First-principles data

Hf3Mo3Sn2 in #155; SevenNet-l3i5 (machine-learned potential); isotropic shear modulus μ (Hill approximation): 45.95 GPa; polycrystalline Young's modulus (Hill): 124.7 GPa; elastic stiffness coefficient c11: 200.6 GPa; elastic stiffness coefficient c12: 111.8 GPa; elastic stiffness coefficient c13: 119.1 GPa; elastic stiffness coefficient c33: 212.1 GPa
HfZrCrN3 in #156; SevenNet-l3i5 (machine-learned potential) (remark: not the ground state); isotropic shear modulus μ (Hill approximation): 60.72 GPa; polycrystalline Young's modulus (Hill): 164.9 GPa; elastic stiffness coefficient c11: 272.1 GPa; elastic stiffness coefficient c12: 163.4 GPa; elastic stiffness coefficient c13: 160.9 GPa; elastic stiffness coefficient c33: 232.8 GPa
ScLuO3 in #146; MACE-MPA-0 (machine-learned potential); isotropic shear modulus μ (Hill approximation): 81.19 GPa; polycrystalline Young's modulus (Hill): 208.8 GPa; ω_max(Γ) of the simulation cell: 645.7 1/cm; energy per atom referenced to the R32 atomic arrangement: -7.904 meV atom⁻¹; isotropic Poisson ratio (VRH): 0.286; polycrystalline longitudinal sound velocity: 6.228 km/s
In2S3 (indium(III) sulfide) in #166, using the Sb2S3 cell parameters; DFT-LDA; isotropic shear modulus μ (Hill approximation): 17.25 GPa; polycrystalline Young's modulus (Hill): 41.10 GPa; elastic stiffness coefficient c11: 96.78 GPa; elastic stiffness coefficient c12: 32.59 GPa; elastic stiffness coefficient c13: 7.05 GPa
Mg5S4Se in #8; PET-OMat-S (machine-learned potential); isotropic shear modulus μ (Hill approximation): 18.25 GPa; polycrystalline Young's modulus (Hill): 49.05 GPa; isotropic Poisson ratio (VRH): 0.344; polycrystalline longitudinal sound velocity: 5.780 km/s; vt (polycrystal): 2.822 km/s; elastic Debye temperature θD: 328.0 K
M-type lutetium tantalate in #15; PET-OMAD-S (machine-learned potential); isotropic shear modulus μ (Hill approximation): 63.82 GPa; polycrystalline Young's modulus (Hill): 165.9 GPa; isotropic Poisson ratio (VRH): 0.300; polycrystalline longitudinal sound velocity: 4.763 km/s; vt (polycrystal): 2.546 km/s; elastic Debye temperature θD: 371.9 K
CdNiO2 in #166; CHGNet 0.3.0 (machine-learned potential); isotropic shear modulus μ (Hill approximation): 21.27 GPa; polycrystalline Young's modulus (Hill): 60.18 GPa; elastic stiffness coefficient c11: 150.2 GPa; elastic stiffness coefficient c12: 115.3 GPa; elastic stiffness coefficient c13: 88.25 GPa; elastic stiffness coefficient c33: 174.7 GPa
Mn3Co3Pt2 in P-4m2; PET-OMat-S (machine-learned potential); isotropic shear modulus μ (Hill approximation): 81.86 GPa; polycrystalline Young's modulus (Hill): 207.6 GPa; elastic stiffness coefficient c11: 212.8 GPa; elastic stiffness coefficient c12: 129.4 GPa; elastic stiffness coefficient c13: 112.4 GPa; elastic stiffness coefficient c33: 209.7 GPa
rutile germania in #136, using the VO2 cell parameters; PET-OMat-S (machine-learned potential) (remark: doubtful: it relaxed to a cell whose proportions differ from the given one's by over 8%); isotropic shear modulus μ (Hill approximation): 102.1 GPa; polycrystalline Young's modulus (Hill): 250.7 GPa; elastic stiffness coefficient c11: 213.0 GPa; elastic stiffness coefficient c12: 95.17 GPa; elastic stiffness coefficient c13: 118.2 GPa; elastic stiffness coefficient c33: 328.6 GPa; vs experiment: unstrained GeO2 (P42/mnm): C11 337.2 GPa (single crystal, ultrasonics), C13 187.4 GPa (single crystal, ultrasonics), C33 599.4 GPa (single crystal, ultrasonics); unstrained GeO2 (rutile structure, P42/mnm): shear modulus 150.8 GPa (298 K, isotropic average), C12 188.2 GPa (298 K); unstrained GeO2 (tetragonal, P42/mnm): Young's modulus 378 GPa
Mn2Fe3 in #12; MACE-MPA-0 (machine-learned potential); isotropic shear modulus μ (Hill approximation): 78.34 GPa; polycrystalline Young's modulus (Hill): 187.4 GPa; isotropic Poisson ratio (VRH): 0.196; polycrystalline longitudinal sound velocity: 4.981 km/s; vt (polycrystal): 3.063 km/s; elastic Debye temperature θD: 452.0 K
zinc-blende ZnS; DFT (PBE); isotropic shear modulus μ (Hill approximation): 32.49 GPa; polycrystalline Young's modulus (Hill): 84.22 GPa; elastic stiffness coefficient c11: 95.06 GPa; elastic stiffness coefficient c12: 55.78 GPa; elastic stiffness coefficient c44: 45.52 GPa; vs experiment: shear modulus 31.5 GPa (cubic), Young's modulus 74.5 GPa (Cleartran grade), C11 104.62 GPa (cubic, single crystal, 298 K, constant E), C12 65.3 GPa (cubic, 293 K), C44 46 GPa (cubic)
BaSrAs4O12 in P2/m; MACE-MPA-0+D3(BJ) (machine-learned potential); isotropic shear modulus μ (Hill approximation): 54.81 GPa; polycrystalline Young's modulus (Hill): 141.3 GPa; isotropic Poisson ratio (VRH): 0.289; polycrystalline longitudinal sound velocity: 6.091 km/s; vt (polycrystal): 3.317 km/s; elastic Debye temperature θD: 465.3 K
MgAg2SiS4 in #1; MACE-MPA-0 (machine-learned potential); isotropic shear modulus μ (Hill approximation): 15.67 GPa; polycrystalline Young's modulus (Hill): 42.94 GPa; ω_max(Γ) of the simulation cell: 508.2 1/cm; energy per atom referenced to the I-4 atomic arrangement: 24.16 meV atom⁻¹
Sn3N4 (tin(IV) nitride) in #220; MACE-MPA-0 (machine-learned potential); isotropic shear modulus μ (Hill approximation): 39.65 GPa; polycrystalline Young's modulus (Hill): 106.3 GPa; elastic stiffness coefficient c11: 136.1 GPa; elastic stiffness coefficient c12: 98.96 GPa; elastic stiffness coefficient c44: 65.49 GPa; vs experiment: Sn3N4 (γ, spinel, Fd-3m): shear modulus 64 GPa (nanoindentation)
Au2AsPO8 in C2; MACE-MPA-0 (machine-learned potential) (remark: doubtful: it relaxed to a cell whose proportions differ from the given one's by over 8%); isotropic shear modulus μ (Hill approximation): 15.48 GPa; polycrystalline Young's modulus (Hill): 39.73 GPa; isotropic Poisson ratio (VRH): 0.283; polycrystalline longitudinal sound velocity: 3.095 km/s; vt (polycrystal): 1.702 km/s; elastic Debye temperature θD: 222.9 K
NbTe4 (niobium tetratelluride) in #124; PET-OMat-S (machine-learned potential); isotropic shear modulus μ (Hill approximation): 12.61 GPa; polycrystalline Young's modulus (Hill): 32.30 GPa; elastic stiffness coefficient c11: 45.99 GPa; elastic stiffness coefficient c12: 9.91 GPa; elastic stiffness coefficient c13: 17.68 GPa; elastic stiffness coefficient c33: 38.40 GPa
SiGe in #25; optB88-vdW; isotropic shear modulus μ (Hill approximation): 56.00 GPa; polycrystalline Young's modulus (Hill): 133.3 GPa
Pb2SSe in #166; PET-MAD-S 1.6 (machine-learned potential); isotropic shear modulus μ (Hill approximation): 24.65 GPa; polycrystalline Young's modulus (Hill): 63.82 GPa; elastic stiffness coefficient c11: 83.78 GPa; elastic stiffness coefficient c12: 30.10 GPa; elastic stiffness coefficient c13: 41.97 GPa; elastic stiffness coefficient c33: 70.07 GPa
Al2PAs in #166; SevenNet-l3i5 (machine-learned potential); isotropic shear modulus μ (Hill approximation): 38.33 GPa; polycrystalline Young's modulus (Hill): 100.7 GPa; elastic stiffness coefficient c11: 133.1 GPa; elastic stiffness coefficient c12: 58.04 GPa; elastic stiffness coefficient c13: 72.89 GPa; elastic stiffness coefficient c33: 141.8 GPa
Cd3S2Te in I-4m2; Stillinger-Weber (force field); isotropic shear modulus μ (Hill approximation): 30.23 GPa; polycrystalline Young's modulus (Hill): 76.25 GPa; elastic stiffness coefficient c11: 90.27 GPa; elastic stiffness coefficient c12: 28.32 GPa; elastic stiffness coefficient c13: 38.29 GPa; elastic stiffness coefficient c33: 88.85 GPa
Ba3NP in #221; MACE-MPA-0 (machine-learned potential); isotropic shear modulus μ (Hill approximation): 20.40 GPa; polycrystalline Young's modulus (Hill): 51.74 GPa; elastic stiffness coefficient c11: 72.57 GPa; elastic stiffness coefficient c12: 19.43 GPa; elastic stiffness coefficient c44: 17.09 GPa; isotropic Poisson ratio (VRH): 0.268
CrAlHfN3 in #107; MACE-MPA-0 (machine-learned potential); isotropic shear modulus μ (Hill approximation): 112.7 GPa; polycrystalline Young's modulus (Hill): 291.8 GPa; elastic stiffness coefficient c11: 387.1 GPa; elastic stiffness coefficient c12: 130.7 GPa; elastic stiffness coefficient c13: 166.7 GPa; elastic stiffness coefficient c33: 440.6 GPa
MgGeO3 in R32; DFT (PBE); isotropic shear modulus μ (Hill approximation): 96.51 GPa; polycrystalline Young's modulus (Hill): 243.7 GPa; elastic stiffness coefficient c11: 303.1 GPa; elastic stiffness coefficient c12: 120.9 GPa; elastic stiffness coefficient c13: 89.05 GPa
In4P3As in #156; SevenNet-l3i5 (machine-learned potential); isotropic shear modulus μ (Hill approximation): 30.01 GPa; polycrystalline Young's modulus (Hill): 76.19 GPa; elastic stiffness coefficient c11: 98.01 GPa; elastic stiffness coefficient c12: 35.96 GPa; elastic stiffness coefficient c13: 31.73 GPa; elastic stiffness coefficient c33: 100.5 GPa
Hf2Zr2CN2 in R3m; SevenNet-l3i5 (machine-learned potential); isotropic shear modulus μ (Hill approximation): 87.55 GPa; polycrystalline Young's modulus (Hill): 229.9 GPa; elastic stiffness coefficient c11: 349.8 GPa; elastic stiffness coefficient c12: 147.4 GPa; elastic stiffness coefficient c13: 131.3 GPa; elastic stiffness coefficient c33: 328.9 GPa
B3 magnesia; MACE-MPA-0 (machine-learned potential); isotropic shear modulus μ (Hill approximation): 51.21 GPa; polycrystalline Young's modulus (Hill): 133.6 GPa; elastic stiffness coefficient c11: 146.9 GPa; elastic stiffness coefficient c12: 96.92 GPa; elastic stiffness coefficient c44: 82.41 GPa; isotropic Poisson ratio (VRH): 0.304; vs experiment: MgO (Fm-3m): Young's modulus 310 GPa (ceramic, 298 K); MgO (cubic, Fm-3m): Poisson's ratio 0.175 (293 K, polycrystal average from single-crystal data); MgO (periclase, Fm-3m): shear modulus 131 GPa (298 K, VRH aggregate from single-crystal moduli)
wurtzite mercuric telluride; PET-MAD-S 1.6+D3(BJ) (machine-learned potential); isotropic shear modulus μ (Hill approximation): 13.07 GPa; polycrystalline Young's modulus (Hill): 35.53 GPa; elastic stiffness coefficient c11: 60.53 GPa; elastic stiffness coefficient c12: 36.33 GPa; elastic stiffness coefficient c13: 27.02 GPa; elastic stiffness coefficient c33: 76.18 GPa; vs experiment: HgTe (F-43m): shear modulus 14.7 GPa, Young's modulus 39.4 GPa (290 K, Hill average from single-crystal stiffnesses)
WMoTe4 in #187; optB88-vdW; isotropic shear modulus μ (Hill approximation): 25.25 GPa; polycrystalline Young's modulus (Hill): 61.57 GPa; elastic stiffness coefficient c11: 119.4 GPa; elastic stiffness coefficient c12: 30.70 GPa; elastic stiffness coefficient c13: 10.60 GPa
CaCd2As2 in P-3m1, on the lattice of CaCd2P2; DFT (PBEsol); isotropic shear modulus μ (Hill approximation): 37.47 GPa; polycrystalline Young's modulus (Hill): 97.21 GPa; elastic stiffness coefficient c11: 141.9 GPa; elastic stiffness coefficient c12: 64.31 GPa; elastic stiffness coefficient c13: 50.02 GPa
Ba3ZrSn2O9 in #164; DFT (PBE); isotropic shear modulus μ (Hill approximation): 88.30 GPa; polycrystalline Young's modulus (Hill): 219.0 GPa; elastic stiffness coefficient c11: 257.6 GPa; elastic stiffness coefficient c12: 81.32 GPa; elastic stiffness coefficient c13: 82.15 GPa
B20 PtAl in P213; PET-OMat-S (machine-learned potential); isotropic shear modulus μ (Hill approximation): 73.62 GPa; polycrystalline Young's modulus (Hill): 194.8 GPa; elastic stiffness coefficient c11: 286.7 GPa; elastic stiffness coefficient c12: 131.5 GPa; elastic stiffness coefficient c44: 71.06 GPa; isotropic Poisson ratio (VRH): 0.323
ZB gallium(III) arsenide; PET-MAD-S 1.6 (machine-learned potential); isotropic shear modulus μ (Hill approximation): 40.76 GPa; polycrystalline Young's modulus (Hill): 100.5 GPa; elastic stiffness coefficient c11: 100.5 GPa; elastic stiffness coefficient c12: 43.85 GPa; elastic stiffness coefficient c44: 52.00 GPa; isotropic Poisson ratio (VRH): 0.233; vs experiment: shear modulus 48.8 GPa (zincblende, isotropic polycrystal average), Young's modulus 118 GPa, C11 122.1 GPa (298 K), C12 53.8 GPa (cubic, single crystal), C44 59.4 GPa (zincblende, single crystal, pure), Poisson's ratio 0.24